First-principles data

Q: What does MACE-MPA-0+D3(BJ) (machine-learned potential) give for Zr3GeO8 (#121) (under an applied pressure of 1.5 GPa)?
A: The volume is 11 Å³/atom.
As measured, Zr3GeO8 (I-42m) at ambient pressure has a volume of 10.91 Å³/atom (diffraction).

Task: estimate the PET-OMat-S (machine-learned potential) result for Cu4P6N12O (#217).
Answer: arithmetic mean of the Voigt and Reuss shear moduli 54.31 GPa, VRH Young's modulus 144.6 GPa, C11 200.4 GPa, C12 114.5 GPa, C44 63.53 GPa and Poisson's ratio νH in the Hill approximation 0.332

Q: What does PET-OMat-S (machine-learned potential) give for PtNiGe2 (Pm) (-2.4% biaxial strain in the (100) plane)?
A: The E(ε) − E(0) is 10.81 meV atom⁻¹ and the average in-plane stress (tensile positive) is -4.707 GPa.

Q: What does hybrid DFT (HSE06) give for Al6Si5 (#167)?
A: The volume is 19 Å³/atom.